Computed values

DFT-HSE06 predicts that HfZrTa₂V₄Ge₄ (space group I4mm) has a bulk modulus of 187 GPa. DFT-PBEsol predicts that Al₃AsSb₂ (space group P3m1) has a lowest Γ-point phonon frequency excluding acoustic modes (imaginary reported as negative) of 45.30 1/cm. DFT-r2SCAN gives Co3Al2Ge (space group Cmmm) a net spin moment of 0.3 μB per atom. DFT-PBEsol gives SnSi₅ (space group Imm2) a formation energy from the elements of 0.1 eV atom⁻¹. DFT-HSE06 predicts that CsSe (space group P6̄m2) has a theoretical energy band gap of 1.7 eV. PET-OMat-S (machine-learned potential) gives HfZrSi₄C₆ (space group Cm) a bulk modulus of 177 GPa. DFT-HSE06 gives AgCu2PSe4 (space group I-42m) a theoretical direct band gap of 1.250 eV and a hole conductivity effective mass (directional harmonic mean) of 0.273 m_e. PET-OMat-S (machine-learned potential) predicts that Al₇As₅Sb₂ (space group R3m) (pressure: 3 GPa) has a volume per atom of 24 Å^3/atom. PET-OMAD-S (machine-learned potential) gives Cd₂HgSTe₂ (space group Cm) a volume per atom of 31 Å^3/atom. BLYP predicts that orthorhombic perovskite yttrium indium oxide (pressure: 6 GPa) has a theoretical energy band gap of 3.2 eV. As measured, YInO3 (P63cm) at ambient pressure has a band gap of 3.8 eV (powder, diffuse reflectance edge). DFT-HSE06 gives InGa₅B₂Sb₈ (space group R3m) (ε_[112̄0] = -1%, uniaxial) an elastic strain energy of 0.671 meV atom⁻¹ and a σ (uniaxial, tension positive) of -0.811 GPa. vdW-DF3-opt1 gives K₂CdSnBr₆ (space group R3) a volume per atom of 33 Å^3/atom. DFT-r2SCAN gives Hf3Cu (space group P4/mmm) (on the lattice of Hf3Pd) (remark: without LO-TO splitting) a maximum zone-center phonon frequency (no LO-TO splitting) of 150 1/cm. DFT-HSE06 gives CaRuNiO6 (space group P312) a formation energy from the elements of -1.2 eV atom⁻¹. DFT-r2SCAN gives KTlTe₂ (space group I4/mcm) an electron band mass of 0.20 m_e. DFT-r2SCAN predicts that ZrPtSi (space group Pnma) has a unit cell dimension a of 6.630 Å, a b-axis lattice constant of 3.913 Å, a cell parameter along the c axis of 7.567 Å, a density of 10.64 g cm⁻³ and an average nearest-neighbor distance of 2.579 Å. When it is measured, a = 6.597, b = 3.902, c = 7.539 Å (quoted from experiment, on the paper's own axes). revTPSS gives NaCuS (space group P6̄m2) a theoretical energy band gap of 0.2 eV. DFT-PBEsol predicts that aluminum antimonide (AlSb) (space group F4̄3m) (biaxially strained by +1.6% in the (110) plane) has a lowest Γ-point phonon frequency excluding acoustic modes (imaginary reported as negative) of 300.9 1/cm, a Tr(κ_L)/3 at 300 K of 40.72 W/(m K) and an orientation-averaged phonon thermal conductivity at 300 K for isotopically pure material of 41.95 W/(m K). Measurements on unstrained AlSb (zincblende, F-43m) find a thermal conductivity of 0.56 W/(cm K) (polycrystal, 300 K, large grain). DFT-PBEsol gives Hg₃Zn₃S₄Se₂ (space group P3m1) a formation energy from the elements of -0.4 eV atom⁻¹. optB86b-vdW gives 1T-hafnium diselenide (space group P3̄m1) (shear strain of +4.5% between the [11̄00] and [0001] directions) a lowest Γ-point phonon frequency excluding acoustic modes (imaginary reported as negative) of 90.64 1/cm. DFT-PBEsol gives Ga₂Al₂BSb₅ (space group R3m) a bulk modulus of 58 GPa. DFT-PBEsol predicts that Nb2TaC3 (space group Immm) has a formation energy from the elements of -0.7 eV atom⁻¹. DFT-r2SCAN gives CuSiP₂ (space group P4̄m2) a resistivity–mean free path product in the basal plane of 16.18 10⁻¹⁶ Ω m² and a c-axis resistivity scaling figure of merit (ρ_0λ) of 31.15 10⁻¹⁶ Ω m². DFT-PBEsol predicts that GeSnSSe (space group Cm) has a formation energy from the elements of -0.4 eV atom⁻¹.